Calculated properties

Calculations on NaMoO2 in R-3m (+2.4% biaxial strain in the (0001) plane, other dimensions held) with WC yield a computed band gap of 0.00 eV. Calculations on YScN2 in P4/mmm with DFT (LDA) yield a volume of 12.6 Å³/atom. With DFT (PBE), we obtain for PtAu in P4/mmm (+1% biaxial strain in the (110) plane) a density of states within about 0.2 eV of the Fermi level of 0.799 states/eV per atom, a mean Fermi velocity of 4.881 10⁵ m/s, an energy relative to the unstrained cell of 0.760 meV/atom and a mean in-plane stress, positive in tension of 0.564 GPa. Calculations on t-zirconium(IV) oxide (at 6 GPa) with DFT (r2SCAN) yield a volume of 11.0 Å³/atom. In the lab, ZrO2 (P42/nmc) at ambient pressure shows a volume of 11.13 Å³/atom (diffraction). With DFT (PBE), we obtain for ScGaN2 in C2/m (+2% biaxial strain in the (001) plane) a longest distance from Sc to its first shell of neighbours of 2.269 Å and a strain normal to the (001) plane of -1.627 %. With DFT (PBEsol), we obtain for GaAl₂PAs₂ in #119 (at 2 GPa) a mean electron mass of 0.33 m_e. With DFT (PBEsol), we obtain for IrCoSi₂ in #4 (+1.2% biaxial strain in the (001) plane) a lattice constant a of 4.623 Å, a lattice constant b of 4.654 Å, a lattice constant c of 4.521 Å, a density of 10.49 g/cm³, a mean distance to the nearest neighbour of 2.363 Å and a shortest distance from Co to its first shell of neighbours of 2.322 Å. With DFT (r2SCAN), we obtain for a sheet of HfZrN2I2 (remark: doubtful) an electron affinity of 4.12 eV. With rVV10, we obtain for WMoSTe3 in P3m1 (-1% uniaxial strain along [1-100]) an energy relative to the unstrained cell of 1.004 meV/atom and a uniaxial stress, positive in tension of -1.327 GPa. Calculations on TaSbO₅ in #1 (P1 order with 67% unlike pairs) with SevenNet-l3i5 (machine-learned potential) yield a shear modulus (Hill average) of 72.62 GPa, a Young's modulus (Hill average) of 191.4 GPa, a highest zone-centre vibration of the computed cell of 946.6 cm⁻¹, a Poisson's ratio (Hill average) of 0.318, a longitudinal speed of sound in a polycrystal of 6.505 km/s and a transverse speed of sound in a polycrystal of 3.360 km/s. With PET-OMat-S (machine-learned potential), we obtain for Mg2MoB6 in P6/mmm a lowest optical phonon at the zone centre (negative if imaginary) of 117.3 cm⁻¹. Calculations on Li4CoZnIn2 in R3m (+1.6% biaxial strain in the (10-10) plane) with CHGNet 0.3.0 (machine-learned potential) yield an energy relative to the unstrained cell of 1.352 meV/atom and a mean in-plane stress, positive in tension of 0.874 GPa. With DFT (PBEsol), we obtain for Li₂Mg₂CO in #160 (at 6 GPa) a change in volume of -6.582 %. Calculations on PbGe₂C in #160 (-1.6% biaxial strain in the (11-20) plane) with DFT (PBEsol) yield a volume of 20.2 Å³/atom. With rev-vdW-DF2, we obtain for Ge2SbBiTe5 in P3m1 a lattice constant a of 4.302 Å, a lattice constant c of 17.23 Å, a density of 6.698 g/cm³ and a mean distance to the nearest neighbour of 3.017 Å. Calculations on tin(IV) oxide (SnO₂) in #186 (+3% biaxial strain in the (0001) plane) with PBE+D3(BJ) (remark: doubtful) yield a mean electronic relative permittivity of 4.901. Experiment gives unstrained SnO2 (rutile, P42/mnm) an electronic permittivity of 4 (directional average).